Calculated properties

[MACE-MPA-0 (machine-learned potential)] wurtzite ZnO in P63mc: average volume per atom = 12.4 Å³/atom [measured: volume 11.90 Å³/atom (298 K, diffraction)]
[r2SCAN] germanium (Ge): average volume per atom = 22.9 Å³/atom [measured: volume 22.64 Å³/atom (298 K, diffraction)]
[PET-OMAD-S (machine-learned potential)] rhombohedral copper aluminium ditelluride (CuAlTe2) in R-3m: average volume per atom = 21.7 Å³/atom
[LAK] tetragonal ScInN2 in P4/mmm: average volume per atom = 12.4 Å³/atom
[PET-OMat-S (machine-learned potential)] orthorhombic TiNiSi4 in F222, at 10 GPa: average volume per atom = 12.5 Å³/atom
[BLYP] rhombohedral CoMn2SnO6 in R3: average volume per atom = 11.2 Å³/atom
[MACE-MPA-0 (machine-learned potential)] tetragonal SmHfSi in I4/mmm, at 4 GPa: average volume per atom = 22.0 Å³/atom
[PBE] rhombohedral Ti3VC2N2 in R-3m, under uniaxial strain of -1.6% in the [0001] direction: average volume per atom = 9.5 Å³/atom
[MACE-MPA-0 (machine-learned potential)] spinel zinc thiochromite: average volume per atom = 18.2 Å³/atom [measured: volume 17.72 Å³/atom (diffraction)]
[EAM (force field)] orthorhombic NiCu3 in Cmmm, at 6 GPa: average volume per atom = 11.3 Å³/atom
[MACE-MPA-0 (machine-learned potential)] hexagonal Ca2SSe in P-6m2: average volume per atom = 30.6 Å³/atom
[PET-OMat-S (machine-learned potential)] ScTaO4 in P-4m2, at 7.5 GPa: average volume per atom = 10.4 Å³/atom
[Stillinger-Weber (force field)] tetragonal Zn2SSe in P-4m2: average volume per atom = 21.5 Å³/atom
[r2SCAN] rhombohedral Cd3GeS4 in R3m: average volume per atom = 20.6 Å³/atom
[PBEsol] Bi2Al4O9 in Pbam, +2% biaxial strain in the (001) plane: average volume per atom = 12.3 Å³/atom [measured: unstrained Bi2Al4O9 (Pbam): volume 11.91 Å³/atom (300 K, diffraction)]
[PBE] trigonal Al2PAs in P3m1: average volume per atom = 22.2 Å³/atom